Calculated properties

At the r²SCAN level, fcc aluminum shows an electron-phonon coupling constant λ of 0.364 and a mean free path of electrons at 300 K of 28.20 nm. As measured, it has an electron–phonon coupling constant of 0.38 (by McMillan's formula, inverted McMillan formula from Tc and the Debye temperature).

At the GW (G0W0 from PBE) level, zinc-blende ZnSe (+1.5% equibiaxial strain in (001)) shows a calculated energy band gap of 2.2 eV. As measured, unstrained ZnSe (zincblende, F-43m) has a band gap of 2.7 eV (298 K).

At the PET-OMAD-S (machine-learned potential) level, MgAgAs-type hafnium nickel tin (pressure: 8 GPa) shows a volume per atom of 17 A^3/atom. Experimentally, HfNiSn (F-43m) at ambient pressure has a volume of 18.77 Å³/atom (diffraction).

At the GGA-PBEsol level, hcp rhenium (P6₃/mmc) (pressure: 2 GPa) shows a DOS near EF (about ±0.2 eV) of 0.841 states/eV per atom, an average vF of 5.577 10⁵ m/s, a polycrystalline shear modulus in the Voigt-Reuss-Hill approximation of 187.3 GPa, a Hill-averaged Young's modulus of 487.8 GPa, a C11 of 669.7 GPa and a C12 of 312.9 GPa. Measurements on Re (P63/mmc) at ambient pressure find a C11 of 612.5 GPa (single crystal, 300 K). Measurements on Re (hcp, P63/mmc) at ambient pressure find a shear modulus of 179 GPa (298 K) and a Young's modulus of 460 GPa (293 K, in tension). Measurements on Re (hexagonal, P63/mmc) at ambient pressure find a C12 of 273 GPa (single crystal, 298 K).